Formula & Space group & Case & Theory & Result & lab value \\
\hline
Li2RuSbO6 & R-3, #148 & - & r²SCAN & magnetic moment 0.00 μB per atom & - \\
TaPO2N2 & Cmcm, #63 & - & r²SCAN+rVV10 & magnetic moment 0.00 μB per atom & - \\
sodium silver bismuth oxide Na2AgBiO4 & P2/m, #10 & - & r²SCAN & density ρ 6.27 g/cm^3; ΔE vs. competing phases 26 meV atom⁻¹; E_coh per atom 3.50 eV per atom & - \\
Li7O2Br3 & I4/mmm, #139 & - & PBE & formation energy from the elements -1.53 eV per atom & - \\
K2Pb2Si2O9 & Cmcm, #63 & - & r²SCAN & formation energy from the elements -1.99 eV per atom & - \\
Rb2SnOSe2 & C2/m, #12 & - & r²SCAN+rVV10 & atomic volume 31.8 Å3/atom & - \\
Ac4O5Te & I-4, #82 & - & r²SCAN & atomic volume 22.2 Å3/atom & - \\
SrPbF6 & R-3 & - & r²SCAN+rVV10 & shear elastic modulus 26 GPa; Young's modulus 68 GPa & - \\
Cs2AuBrCl6 & C2/m, #12 & - & r²SCAN+rVV10 & formation energy from the elements -1.26 eV per atom & - \\
TlCaI3 & Pnma & - & HSE06 & computed smallest direct band-gap energy Eg,dir 4.13 eV & - \\
V2As & P4/nmm & - & PBEsol & atomic volume 13.6 Å3/atom & - \\
Pb2HfTiO6 & Pmm2 & - & HSE06 & computed smallest direct band-gap energy Eg,dir 3.73 eV; density ρ 8.97 g/cm^3; ΔE vs. competing phases 34 meV atom⁻¹ & - \\
barium hafnium chloride BaHfCl6 & P6_3/m, #176 & - & r²SCAN+rVV10 & formation energy from the elements -2.46 eV per atom & - \\
RbReN3Cl5 & Immm & element: Re & r²SCAN+U+V & mean Hubbard parameter U from r2SCAN linear-response calculations 3.08 eV; mean extended Hubbard parameter V for metal–ligand pairs (r2SCAN, linear response) 0.30 eV & - \\
lithium hafnium oxide Li2Hf3O7 & P6_3, #173 & - & HSE06 & computed smallest direct band-gap energy Eg,dir 6.35 eV; computed Eg (with SOC) 6.35 eV; density ρ 8.21 g/cm^3; ΔE vs. competing phases 9 meV atom⁻¹ & - \\
Rb2SiI6 & Fm-3m, #225 & start: r²SCAN & GW (G₀W₀@r²SCAN) & computed band gap 1.63 eV & - \\
lithium nickel iron oxide Li4Ni3Fe4O11 & Cm, #8 & - & r²SCAN+U & computed band gap 2.20 eV & - \\
cobalt blue (CoAl2O4) & - & - & r²SCAN & largest atomic magnetic moment 2.43 μB; magnetization 0.00 T; energy of the lowest non-ferromagnetic order relative to the ferromagnetic state -17 meV per magnetic atom & ordered moment = 2.4 μB (spinel, powder, for Co, 1.6 K, zero-field 59Co NMR with measured hyperfine coupling) \\
MnV2O4 & I41/amd & - & r²SCAN & computed smallest direct band-gap energy Eg,dir 0.52 eV & - \\
gallium iridium selenide GaIr3Se5 & Pmn2_1, #31 & - & r²SCAN+rVV10 & formation energy from the elements -0.43 eV per atom & - \\
sodium magnesium germanide Na2MgGe & P6_3/mmc, #194 & - & PBE & density ρ 2.41 g/cm^3; ΔE vs. competing phases -16 meV atom⁻¹; E_coh per atom 2.01 eV per atom; DOS at EF 0.03 per eV per atom & - \\
sodium nickel palladium fluoride Na2NiPdF6 & I4/m, #87 & - & PBE & density ρ 4.07 g/cm^3; ΔE vs. competing phases 70 meV atom⁻¹; E_coh per atom 3.69 eV per atom & - \\
calcium cadmium germanide CaCdGe & P-62m, #189 & - & r²SCAN+rVV10 & computed band gap 0.00 eV & - \\
Li-Mn-Ni-Ga compound Li2MnNi4Ga3 & R-3m, #166 & - & r²SCAN & magnetic moment 0.50 μB per atom & - \\
europium nickel phosphide EuNi2P2 & I4/mmm, #139 & - & r²SCAN & shear elastic modulus 78 GPa; Young's modulus 192 GPa & - \\
PrPaO4 & I41/amd & - & r²SCAN & formation energy from the elements -3.93 eV per atom & - \\
iron vanadium oxide Fe2VO4 & C2/m, #12 & - & r²SCAN+U & largest atomic magnetic moment 3.47 μB; magnetization 1.07 T; energy of the lowest non-ferromagnetic order relative to the ferromagnetic state -22 meV per magnetic atom & Fe2VO4 (spinel, Fd-3m): saturation moment per atom = 0.103 μB \\
SrAgSeF & P4/nmm, #129 & - & r²SCAN+rVV10 & shear elastic modulus 31 GPa; Young's modulus 79 GPa & - \\
Hf-Cu-Al compound Hf5CuAl2 & I4/mcm, #140 & - & r²SCAN & formation energy from the elements -0.22 eV per atom & - \\
Hf-Fe-Rh compound HfFeRh2 & Fm-3m, #225 & - & r²SCAN & formation energy from the elements -0.56 eV per atom & - \\
rubidium silver iron chloride Rb2AgFeCl6 & C2/m, #12 & - & r²SCAN+U+rVV10 & atomic volume 25.5 Å3/atom & - \\
scandium uranium oxide ScUO4 & I4/mcm, #140 & - & HSE06 & computed smallest direct band-gap energy Eg,dir 3.09 eV & - \\